[PBEsol] Pd3Si2 in R-3m, -1.2% isotropic strain within the (0001) plane: volume = 13.8 Å³/atom
[r2SCAN] AgCuHf2 in P4mm: volume = 18.0 Å³/atom
[PET-OMAD-S (machine-learned potential)] AsRhSe in P213, -0.75% isotropic strain within the (111) plane: volume = 17.2 Å³/atom
[HSE06] MoO5W in Amm2: volume = 12.9 Å³/atom
[TM] Ge2Si3Sn in I-4m2, at 3 GPa: volume = 21.8 Å³/atom
[PBEsol] FeV2 in P-3m1, at 7.5 GPa: volume = 11.4 Å³/atom
[r2SCAN] C3Ta4Zr2 in P31m: volume = 14.8 Å³/atom
[PBEsol] ordered In0.5Al0.5Sb in P4/mmm: volume = 24.2 Å³/atom
[PET-OMat-S (machine-learned potential)] Cd3SnTe4 in I-42m: volume = 39.0 Å³/atom
[SevenNet-l3i5+D3(BJ) (machine-learned potential)] CuAu-type CuInS2, -1.5% isotropic strain within the (110) plane: volume = 20.7 Å³/atom; vs measured: unstrained CuInS2 (I-42d): volume = 21.20 Å³/atom (diffraction)
[r2SCAN+SOC] Ti2NbSn in Ama2: volume = 18.1 Å³/atom
[r2SCAN+D3(BJ)] AlLi2Zn3 in R-3m: volume = 15.4 Å³/atom
[r2SCAN] MgGa2Se3Te in P1: volume = 27.4 Å³/atom
[HSE06] ordered MgScMo0.5W0.5O4 in C2/m, at 10 GPa (remark: not the ground state): volume = 11.0 Å³/atom
[r2SCAN] GaHf4Si in I422: volume = 19.1 Å³/atom
[SevenNet-l3i5 (machine-learned potential)] Al3Cu2Sr in P6/mmm: volume = 18.4 Å³/atom
[r2SCAN] CsNaPdO2 in C2/m: volume = 19.4 Å³/atom
[PET-OMat-S+D3(BJ) (machine-learned potential)] Al2SeS in P2/m: volume = 23.0 Å³/atom
[WC] ordered Si0.5Ge0.5 in P-3m1: volume = 21.4 Å³/atom
[PBEsol] S2Sn in Fd-3m, -1.2% [001] uniaxial strain: volume = 23.1 Å³/atom
[HSE06] Si6V2W in C222: volume = 12.7 Å³/atom
[SevenNet-0+D3(BJ) (machine-learned potential)] Sb4O2S2TeSe in Cm: volume = 23.1 Å³/atom
[HISS] CoFeNi2 in P4/mmm (remark: doubtful: it relaxed to a cell whose proportions differ from the given one's by over 8%): volume = 11.5 Å³/atom
[PET-OMat-S (machine-learned potential)] AgPt in P-3m1: volume = 16.4 Å³/atom
[PET-OMat-S (machine-learned potential)] ordered Al0.5Ga0.5SbO4 in P2: volume = 10.7 Å³/atom
[r2SCAN] GePb5Sn2 in Cmm2: volume = 37.7 Å³/atom
[SevenNet-l3i5 (machine-learned potential)] BaO2 in Cmcm, -1.2% [010] uniaxial strain: volume = 21.6 Å³/atom; vs measured: unstrained BaO2 (I4/mmm): volume = 16.52 Å³/atom (diffraction)
[PET-OMat-S (machine-learned potential)] Ca3Cd2Sb4 in C2/m: volume = 29.0 Å³/atom
[LDA] GeSn3O8 in C2/m: volume = 11.2 Å³/atom
[r2SCAN] F6MgSi in Fm-3m: volume = 12.3 Å³/atom
[rigid-ion Morse (force field)] two-layer pseudowollastonite (CaO3Si) in C2/c: volume = 13.5 Å³/atom; vs measured: volume = 13.27 Å³/atom (diffraction)
[SG4] Au5Cu4 in I4/mmm: volume = 14.6 Å³/atom